According to GGA-PBEsol, AuSbSSe [No. 160] (at 3 GPa) has a mean atomic volume of 26 A^3/atom.
At the MACE-MPA-0 (machine-learned potential) level, ordered Hf0.5Zr0.5SiO4 [No. 12] shows a mean atomic volume of 10 A^3/atom.
According to r²SCAN, CaCuP [No. 194] (-0.5% biaxial strain in the (0001) plane) has a mean atomic volume of 18 A^3/atom.
According to SevenNet-0+D3(BJ) (machine-learned potential), ordered Cs0.5Rb0.5SnCl3 [No. 123] (at 3 GPa) has a mean atomic volume of 31 A^3/atom.
At the PBE+D3(BJ) level, TaPtTe4 [No. 12] (at 4 GPa) shows a mean atomic volume of 24 A^3/atom.
According to r²SCAN, beta-nickel monoaluminide (at 3 GPa) has a mean atomic volume of 12 A^3/atom. In the lab, NiAl (Pm-3m) at ambient pressure shows a volume of 11.96 Å³/atom (diffraction).
According to LDA, NiCo3Si8 [No. 166] (at 4 GPa) has a mean atomic volume of 12 A^3/atom.
According to PET-MAD-S 1.6 (machine-learned potential), ordered Sn0.5Ge0.5 [No. 160] (+1.5% biaxial strain in the (0001) plane) has a mean atomic volume of 30 A^3/atom.
At the r²SCAN level, Y2GaAlN4 [P3m1] shows a mean atomic volume of 15 A^3/atom.
At the PET-OMAD-S (machine-learned potential) level, HfZrTiN3 [No. 44] (-2% biaxial strain in the (001) plane) shows a mean atomic volume of 11 A^3/atom.
At the r²SCAN+rVV10 level, GeBiSb3Te7 [P3m1] shows a mean atomic volume of 32 A^3/atom.
According to GFN1-xTB (tight binding), bismuth(III) selenide (Bi2Se3) [No. 62] (at 1.5 GPa) has a mean atomic volume of 25 A^3/atom. Experiment gives Bi2Se3 (Pnma) at ambient pressure a volume of 28.11 Å³/atom (diffraction).
According to GGA-PBE, WTi3CN3 [P3m1] (+1.5% uniaxial strain along [11-20]) has a mean atomic volume of 10 A^3/atom.
According to TPSS, ordered Mg0.25Zn0.75O [No. 121] has a mean atomic volume of 12 A^3/atom.
At the PET-OMat-S (machine-learned potential) level, WReCo2P2 [No. 31] shows a mean atomic volume of 12 A^3/atom.
According to GGA-PBE, InGa3Al2N6 [No. 8] has a mean atomic volume of 12 A^3/atom.
According to optB88-vdW, VW3 [No. 65] has a mean atomic volume of 15 A^3/atom.
At the GGA-PBE level, PdCoOS [No. 160] shows a mean atomic volume of 13 A^3/atom.
According to GGA-PBE, V2Ni3C6 [No. 65] has a mean atomic volume of 9 A^3/atom.
At the SCAN level, ZrPtGe [No. 216] (at 6 GPa) shows a mean atomic volume of 19 A^3/atom. Measurements on ZrPtGe (Pnma) at ambient pressure find a volume of 16.91 Å³/atom (295 K, diffraction).
According to MACE-MPA-0 (machine-learned potential), CdSnGa4O8 [F-43m] has a mean atomic volume of 12 A^3/atom.
According to LDA, demicheleite-(I) (bismuth sulfide iodide) (-4.5% uniaxial strain along [100]) (remark: doubtful: it relaxed to a cell whose proportions differ from the given one's by over 8%) has a mean atomic volume of 28 A^3/atom. Experimentally, unstrained BiSI (Pnma) has a volume of 29.62 Å³/atom (diffraction).
According to MACE-MPA-0 (machine-learned potential), rhombohedral BaTiO3 [R3m] has a mean atomic volume of 13 A^3/atom. When it is measured, the volume is 12.85 Å³/atom (diffraction).
According to LDA, Pb3SnTi2O9 [No. 8] (+1% uniaxial strain along [010]) (remark: doubtful: the cell may not be fully relaxed) has a mean atomic volume of 12 A^3/atom.